Sc3CrO6 (R-3)
functional: r²SCAN
shear modulus of elasticity: 87 GPa
Young's modulus of elasticity: 226 GPa

α-dimagnesium tricarbide, H interstitial defect (H_{i})
functional: the study of a defect (r2SCAN, against HSE06's band edges, with one trapped carrier's self-interaction removed)
mid-gap defect formation energy in the most favourable chemical-potential limit: 1.53 eV

CaMgGeO4 (Pnma)
functional: r²SCAN
net spin moment: 0.00 μB/atom

CaB2C4 (100) (Amm2, orthorhombic)
functional: r2SCAN+rVV10
remark: may be polar
surface energy γ: 1.54 J/m2

CaV3O8 (C2/m), element: O, u: V 0
functional: r2SCAN+U with 0 eV on V
surface V_O formation energy: 2.56 eV

La3Mg7In4 (C2/m, monoclinic)
functional: r2SCAN+rVV10
elongation ratio of the Wulff shape: 1
degree of flatness of the equilibrium particle shape: 1.086
fraction of the Wulff shape covered by the predominant {hkl} family: 16 %
weighted surface energy γ̄ (Wulff shape): 1.03 J/m2
5 nm particle formation energy: -0.184 eV atom⁻¹
sphericity of the Wulff shape: 0.96

ScInS3 (I41/amd, tetragonal), neutral In vacancy (V_{In})
functional: r²SCAN
vacancy-induced change in total magnetic moment: 0.00 μ_B

β-dialuminium titanium pentaoxide, face: (1 1 0)
functional: a search for surface states (r2SCAN)
calculated portion of the bandgap spanned by surface states: 0.25 eV
calculated extent of occupied surface states into the band gap: 0.17 eV
calculated extension of empty surface states into the gap from the conduction band edge: 0.07 eV

MgGa2GeN4 (I-42m, tetragonal)
functional: r²SCAN
remark: no self-trapped carrier was found
stabilisation energy of the self-trapped hole relative to the delocalised hole: 0.00 eV

V3N2 (R-3c)
functional: the RPA on formation and cohesion (on r2SCAN's orbitals)
formation energy E_f at the RPA level: -1.01 eV atom⁻¹

KDyTiO4 (Pbcm, orthorhombic)
functional: HSE
remark: 4f levels left out
calculated electronic band gap: 4.03 eV

Sc5Ni4Si6 (013) (Immm, orthorhombic), no spin
functional: GGA-PBEsol
work function φ: 3.71 eV

dinickel orthosilicate olivine (100)
functional: r²SCAN
r²SCAN ΔE_ads(F): 0.386 eV

TbNi2Al (10-13) (P63/mmc, hexagonal), no spin
functional: r²SCAN
work function φ: 3.68 eV

SrCu2O2 (I41/amd)
functional: r²SCAN
static relative permittivity: 13.6

Rh10GeAs4 (R-3m, rhombohedral), temperature: 1600
functional: PET-MAD, by classical dynamics at 300 K
linear expansion coefficient α at room temperature from uMLIP molecular dynamics: 10.3 10⁻⁶/K

Hg24Cd7RuSe32 (P1)
functional: r2SCAN+rVV10
ρ_calc: 7.47 g/cm³
formation energy with respect to competing phases: 66 meV atom⁻¹
energy of cohesion: 2.18 eV atom⁻¹
density of states at the Fermi level: 0.06 per eV per atom

ScZrSb (001) (I4/mmm, tetragonal)
functional: r²SCAN
surface energy γ: 0.86 J/m2

Mn2Fe7 (P-3m1, trigonal), C interstitial defect (C_{i})
functional: r²SCAN
binding energy for single-C insertion: -0.24 eV
ΔV on adding one C atom: 2.2 Å3
change in total magnetic moment of the cell on adding one C atom: -2.71 μ_B

PrMoN2 (Pnma, orthorhombic)
functional: r²SCAN
elongation ratio of the Wulff shape: 1.138
degree of flatness of the equilibrium particle shape: 1.01
fraction of the Wulff shape covered by the predominant {hkl} family: 30 %
weighted surface energy γ̄ (Wulff shape): 1.35 J/m2
5 nm particle formation energy: -0.914 eV atom⁻¹
sphericity of the Wulff shape: 0.94

PbNi7C32O32 (P1, triclinic)
functional: r2SCAN+rVV10
net spin moment: 0.00 μB/atom

SrPd5 (30-31) (P6/mmm, hexagonal)
functional: LDA
work function φ: 4.47 eV

FeNiAs4 (P21/c, monoclinic)
functional: r²SCAN
heat of formation: -0.20 eV atom⁻¹

Mg2RhCu3 (10-11) (R-3m, rhombohedral)
functional: r²SCAN
surface energy γ: 1.49 J/m2

ZnTi5N6 (C2/m, monoclinic)
functional: r²SCAN
heat of formation: -1.61 eV atom⁻¹

potassium trivanadate (KV3O8) (P21/m, monoclinic)
functional: derived from HSE06, and from the study of self-trapping (r2SCAN+rVV10, with the carrier's self-interaction removed), with any spin-orbit correction
calculated separation of the self-trapped hole level from the CBM (any SOC correction included in the gap): 2.13 eV

HgCd3S4 (P-43m, cubic)
functional: r2SCAN+rVV10
ρ_calc: 5.49 g/cm³
formation energy with respect to competing phases: 15 meV atom⁻¹
energy of cohesion: 2.76 eV atom⁻¹

Mg2Fe2Ti2VO4(PO4)5 (P1, triclinic)
functional: r2SCAN+U
ρ_calc: 3.17 g/cm³
formation energy with respect to competing phases: 12 meV atom⁻¹

iron arsenide sulfide (FeAsS) (P21/c, monoclinic)
functional: r²SCAN
average volume per atom: 14.2 Å^3/atom
experiment: volume 14.62 Å³/atom (diffraction)

IrSbSe4 (C2/m)
functional: HSE
calculated electronic band gap: 0.00 eV

ZrAsSe (P4/nmm, tetragonal)
functional: r²SCAN
net spin moment: 0.00 μB/atom

ScCuIn2 (170) (Cmcm, orthorhombic)
functional: r2SCAN+rVV10
work function φ: 3.88 eV